First-principles data

LDA run on ordered Sn0.3Si0.7 (I-4m2, No. 119), -1.5% (001) biaxial strain, out-of-plane dimension fixed finished: N(E) within ~0.2 eV of EF = 0.156 states/eV per atom, strain-induced change in total energy = 5.996 meV/atom, mean biaxial stress (tension positive) = -2.725 GPa
r2SCAN run on Ga5N3As2 (R3m, No. 160) finished: a-axis lattice constant = 3.499 angstrom, c-axis length = 43.76 angstrom, D_calc = 5.804 g/cm³, mean nearest-neighbor separation = 2.067 angstrom, shortest N–neighbor distance in the first coordination shell = 1.929 angstrom, longest N bond length in the first coordination shell = 2.098 angstrom
r2SCAN run on NbRuCo2 (P4/mmm), on the lattice of VRuCo2 finished: net magnetization = 0.00 μB per atom
r2SCAN run on 2H-SiC (P63mc), -0.8% uniaxial strain along [1-100] (remark: without LO-TO splitting) finished: highest phonon wavenumber at q = 0 (without LO–TO splitting) = 851 cm-1; vs measured: unstrained SiC (3-layer polytype, F-43m): highest zone-centre phonon 795 cm⁻¹ (Raman)